DFT results

DFT (PBEsol) gives HfMoN2 (P-6m2) (at 3 GPa) an a-axis lattice constant of 2.918 Å, a lattice parameter c of 5.754 Å, a D_calc of 11.84 g/cc, an average distance from each atom to its closest neighbor of 2.183 Å, a minimum first-shell distance around N of 2.149 Å and a longest N–neighbour distance in the first coordination sphere of 2.283 Å.

DFT (PBEsol) predicts that Nb4AsP3 (C2) (+3% uniaxial strain along [010], other dimensions held) has a strain-induced change in total energy of 10.97 meV atom⁻¹ and a longitudinal stress in uniaxial tension (+) or compression (−) of 7.465 GPa.

DFT (PBEsol) gives AgInS2 (silver indium disulfide) (Aem2) an E_f of -0.4 eV per atom.

DFT (PBEsol) predicts that CrCl2 (chromium dichloride) (Pnn2) has a maximum local spin moment of 3.305 Bohr magnetons. As measured, CrCl2 (distorted rutile, Pnnm) has an ordered moment of 3.86 μB (for Cr).

SevenNet-l3i5+D3(BJ) (machine-learned potential) predicts that cubic lanthanum aluminum oxide has an E_f of -3.4 eV per atom. When LaAlO3 (perovskite, R-3c) is measured, the formation enthalpy is -1801.6 kJ/mol (298 K).

DFT (r2SCAN) gives Hf6NbC4N3 (R3m) (-1% biaxial strain in the (11-20) plane) a calculated electronic band gap of 0.0 eV.

DFT-LDA gives TiAl2 (Cmmm) (+1.5% biaxial strain in the (001) plane) a DOS within ~0.2 eV of EF of 0.453 states/eV per atom, a strain-induced change in total energy of 4.591 meV atom⁻¹ and an average in-plane normal stress (+ tensile, − compressive) of 3.311 GPa.

DFT (PBEsol) gives HT-clinoenstatite magnesium metasilicate (+1% uniaxial strain along [010]) a volume of 11 Å3/atom. Experimentally, unstrained MgSiO3 (Pbca) has a volume of 10.39 Å³/atom (diffraction).

DFT-LDA gives CdZnSSe (P3m1) (-3.6% uniaxial strain along [0001]) an average strain perpendicular to the loading direction of 1.153 %.

PBE0@PBE predicts that SnSi3O8 (P3m1) has a calculated minimum direct band gap of 5.748 eV.

DFT (r2SCAN) predicts that Ba2SrTi3O9 (Cmmm) (+0.8% uniaxial strain along [100]) has a longest O–neighbour distance in the first coordination sphere of 2.014 Å and an average strain perpendicular to the loading direction of -0.178 %.

DFT (PBEsol) predicts that GaAs (gallium monoarsenide) (-3% biaxial strain in the (001) plane) has a strain-induced change in total energy of 16.23 meV atom⁻¹ and an average in-plane normal stress (+ tensile, − compressive) of -3.857 GPa.

WC predicts that L10 PtPd (remark: doubtful: it includes the strain energy of another functional's geometry) has a total-energy difference E − E(ordered R-3m) of 8.682 meV atom⁻¹.

DFT (PBE) gives anatase HfO2 (I41/amd) (remark: doubtful) an energy difference ΔE with respect to the fluorite structure of -96.33 meV atom⁻¹.

DFT (PBE) predicts that In2Ga2AsBi3 (R3m) has a volume of 34 Å3/atom.

DFT (PBEsol) predicts that PdS (palladium monosulfide) (Fm-3m) (remark: doubtful: it includes the strain energy of another functional's geometry) has a relative total energy (P42/m phase taken as zero) of 198.4 meV atom⁻¹.

vdW-DF-C09 predicts that IrNi2Cu2 (I4/mmm) has a net magnetization of 0.2 μ_B/atom.

DFT (PBEsol) predicts that Rb2AuCuO4 (Amm2) has a D_calc of 5.013 g/cc, an average distance from each atom to its closest neighbor of 2.087 Å, a lattice parameter c of 11.85 Å and an average Rb-site bond length (first coordination sphere) of 3.021 Å.

rev-vdW-DF2 gives MoSSe (P-3m1) an E_f of -0.9 eV per atom.

SevenNet-0 (machine-learned potential) predicts that α-trisilicon tetranitride (-1% uniaxial strain along [1-100]) has a volume of 11 Å3/atom. In the lab, unstrained Si3N4 (P31c) shows a volume of 10.49 Å³/atom (diffraction).

DFT-LDA gives AgAl (P-6m2) (+0.8% biaxial strain in the (0001) plane) a strain perpendicular to the (0001) plane of -0.808 %.

DFT (PBEsol) gives Ba2SnTiO6 (P4/mmm) an E_f of -2.8 eV per atom.

hybrid DFT (HSE06) predicts that Hf2SSe3 (P3m1) (+1% biaxial strain in the (0001) plane) has a calculated electronic band gap of 1.1 eV. As measured, unstrained Hf2SSe3 (alloy, P-3m1) has a band gap of 1.35 eV (300 K, optical absorption edge).

PBE+D3(BJ) predicts that VMoSe4 (P21/m) (on the lattice of WMoSe4) has an average distance from each atom to its closest neighbor of 2.505 Å and an average V-site bond length (8 nearest neighbors) of 2.664 Å.